Computed values

We ran r2SCAN+U+rVV10 on K2LiMnBr5 (Cmc2_1) and found that its calculated least direct gap is 4.21 eV.
When KTlIn2Br4 (P2/m) is calculated with HSE06, the calculated least direct gap is 2.31 eV, the calculated band gap with spin-orbit coupling is 2.14 eV and the calculated least direct gap with spin-orbit coupling is 2.14 eV.
We ran HSE06 on Cs3KCu2F9 (P-3m1) and found that its calculated least direct gap is 0.92 eV.
When NaBS2O8 (P2/c) is calculated with HSE06, the calculated least direct gap is 8.24 eV and the calculated band gap with spin-orbit coupling is 8.24 eV.
When Mg2BN2Br (C2/c) is calculated with HSE06, the calculated least direct gap is 5.09 eV and the calculated band gap with spin-orbit coupling is 4.61 eV.
When Na4CdGe2Se6 (C2) is calculated with HSE06, the calculated least direct gap is 2.91 eV and the calculated band gap with spin-orbit coupling is 2.86 eV.
When AgBS2 (I-42d) is calculated with GW (G0W0 from r2SCAN), the calculated least direct gap is 3.34 eV, the quasiparticle weight at valence top is 0.78, the quasiparticle weight at conduction bottom is 0.81, the calculated band gap with spin-orbit coupling is 3.16 eV and the calculated least direct gap with spin-orbit coupling is 3.33 eV.
When C7H7NO2 (P2_1) is calculated with r2SCAN+rVV10, the calculated least direct gap is 3.82 eV.
When Sr2WO5 (Cmcm) is calculated with HSE06, the calculated least direct gap is 4.45 eV, the calculated band gap with spin-orbit coupling is 4.27 eV and the calculated least direct gap with spin-orbit coupling is 4.40 eV. When Sr2WO5 (Pna21) is measured, the band gap is 4.0 eV (powder, UV-vis diffuse reflectance).
We ran GW (G0W0 from HSE06) on beta-stannous selenide and found that its calculated least direct gap is 0.94 eV, its quasiparticle weight at valence top is 0.79, its quasiparticle weight at conduction bottom is 0.79, its calculated band gap with spin-orbit coupling is 0.69 eV and its calculated least direct gap with spin-orbit coupling is 0.89 eV. As measured, SnSe (orthorhombic (GeS-type, Pnma)) has a smallest direct gap of 1.07 eV (single crystal, 20 K, photoreflectance). As measured, SnSe (orthorhombic layered (GeS type), Pnma) has a band gap of 0.8 eV (single crystal, 300 K, optical reflectance).
We ran HSE06 on Au3VSe4 (P-43m) and found that its calculated least direct gap is 1.59 eV, its calculated band gap with spin-orbit coupling is 1.40 eV and its calculated least direct gap with spin-orbit coupling is 1.61 eV.
When ordered Cs0.5Rb0.5CaAs (P4mm) is calculated with r2SCAN+rVV10, the calculated least direct gap is 2.05 eV.
When Ba3ZrP3 (Cmce) is calculated with HSE06, the calculated least direct gap is 0.33 eV, the calculated band gap with spin-orbit coupling is 0.27 eV and the calculated least direct gap with spin-orbit coupling is 0.33 eV.
When Mg3Cr2O8 (C2221) is calculated with HSE06, the calculated least direct gap is 2.13 eV.
We ran r2SCAN+rVV10 on C18H19N (C2) and found that its calculated least direct gap is 3.49 eV.
When BaPt2Se3 (P4_12_12) is calculated with HSE06, the calculated least direct gap is 1.99 eV, the calculated band gap with spin-orbit coupling is 1.83 eV and the calculated least direct gap with spin-orbit coupling is 1.99 eV.
When Rb2N2Cl (C2/m) is calculated with HSE06, the calculated least direct gap is 1.80 eV.
When CdMnS2 (P3m1) is calculated with HSE06, the calculated least direct gap is 2.85 eV.
When Fr3Hg2Cl7 (I4/mmm) is calculated with HSE06, the calculated least direct gap is 2.80 eV, the calculated band gap with spin-orbit coupling is 1.49 eV and the calculated least direct gap with spin-orbit coupling is 2.64 eV.
When SrGaPO (P6_3mc) is calculated with HSE06, the calculated least direct gap is 2.87 eV and the calculated band gap with spin-orbit coupling is 2.78 eV.
When Li3SmY2S6 (C2/m) is calculated with HSE06 (remark: 4f levels left out), the calculated least direct gap is 3.32 eV.
When Pb2PuO5 (C2/m) is calculated with r2SCAN+U, the calculated least direct gap is 1.53 eV and the calculated band gap with spin-orbit coupling is 1.43 eV.
We ran HSE06 on Sr3VN3 (P6_3/m) and found that its calculated least direct gap is 1.63 eV and its calculated band gap with spin-orbit coupling is 1.14 eV.
When PbLuCuSe3 (Cmcm) is calculated with HSE06, the calculated least direct gap is 2.14 eV, the calculated band gap with spin-orbit coupling is 1.49 eV and the calculated least direct gap with spin-orbit coupling is 1.84 eV.